Computed values

Task: estimate the LDA result for trigonal NbRuC [No. 156].
Answer: density of states within about 0.2 eV of the Fermi level 0.721 states/eV per atom and mean Fermi velocity 3.981 10⁵ m/s

Q: What does HLE17 give for AgCuZn2 [P63/mmc] (on the lattice of MgCuZn2)?
A: The density of states within about 0.2 eV of the Fermi level is 0.323 states/eV per atom.

Task: estimate the HSE06 result for HfTaIr2 [Pm].
Answer: density of states within about 0.2 eV of the Fermi level 0.455 states/eV per atom and mean Fermi velocity 4.561 10⁵ m/s

Task: estimate the PBEsol result for NbPtCu4 [F-43m] (+1.6% biaxial strain in the (110) plane).
Answer: density of states within about 0.2 eV of the Fermi level 0.607 states/eV per atom, energy relative to the unstrained cell 6.940 meV/atom and mean in-plane stress, positive in tension 5.357 GPa

Q: What does r2SCAN+D3(BJ) give for orthorhombic Sn2GeSi [No. 25]?
A: The density of states within about 0.2 eV of the Fermi level is 0.033 states/eV per atom.

Task: estimate the rVV10 result for Na2MoBr6 [R-3] (-3% uniaxial strain along [11-20]).
Answer: density of states within about 0.2 eV of the Fermi level 0.597 states/eV per atom, spin polarisation near the Fermi level 100 %, largest spin moment on one atom 1.657 μB, energy relative to the unstrained cell 1.927 meV/atom and uniaxial stress, positive in tension -0.737 GPa

Q: What does HSE06 give for cubic Ag3Zn [No. 221] (remark: doubtful: the k-mesh, or the interpolation on it, may be too coarse)?
A: The density of states within about 0.2 eV of the Fermi level is 0.276 states/eV per atom and the mean Fermi velocity is 11.83 10⁵ m/s.

Q: What does r2SCAN give for L12 Fe3Pt (biaxially strained by -1.2% in the (110) plane)?
A: The density of states within about 0.2 eV of the Fermi level is 0.831 states/eV per atom, the mean Fermi velocity is 3.237 10⁵ m/s, the spin polarisation near the Fermi level is -74.80 %, the largest spin moment on one atom is 3.102 μB, the energy relative to the unstrained cell is -1.553 meV/atom and the mean in-plane stress, positive in tension is 0.506 GPa.
When unstrained Fe3Pt (Pm-3m) is measured, the ordered moment is 2.7 μB (for Fe).

Q: What does AM05 give for LaScGe2 [Amm2]?
A: The density of states within about 0.2 eV of the Fermi level is 0.754 states/eV per atom and the mean Fermi velocity is 2.967 10⁵ m/s.

Task: estimate the PBEsol result for orthorhombic VCrB2 [No. 38].
Answer: density of states within about 0.2 eV of the Fermi level 0.547 states/eV per atom and mean Fermi velocity 3.525 10⁵ m/s

Q: What does WC give for cubic HfCu2Zn [No. 225]?
A: The density of states within about 0.2 eV of the Fermi level is 0.318 states/eV per atom, the mean Fermi velocity is 6.165 10⁵ m/s, the elastic constant C11 is 194.0 GPa and the elastic constant C12 is 132.4 GPa.

Task: estimate the r2SCAN+D3(BJ) result for orthorhombic NbAu5 [No. 65] (-0.8% [001] uniaxial strain).
Answer: density of states within about 0.2 eV of the Fermi level 0.777 states/eV per atom, energy relative to the unstrained cell 0.095 meV/atom and uniaxial stress, positive in tension -0.371 GPa

Q: What does PBEsol give for V3Cr [P4/mmm] (on the lattice of Ta3Cr)?
A: The density of states within about 0.2 eV of the Fermi level is 1.843 states/eV per atom, the mean Fermi velocity is 2.752 10⁵ m/s, the spin polarisation near the Fermi level is -8.52 % and the largest spin moment on one atom is 0.969 μB.

Q: What does AM05 give for orthorhombic Ti2AgAl3 [No. 65]?
A: The density of states within about 0.2 eV of the Fermi level is 0.504 states/eV per atom.

Q: What does PBEsol give for orthorhombic NbSbS [No. 71]?
A: The density of states within about 0.2 eV of the Fermi level is 0.719 states/eV per atom.

Task: estimate the LDA result for trigonal CaAu2AgZn2 [No. 164].
Answer: density of states within about 0.2 eV of the Fermi level 0.305 states/eV per atom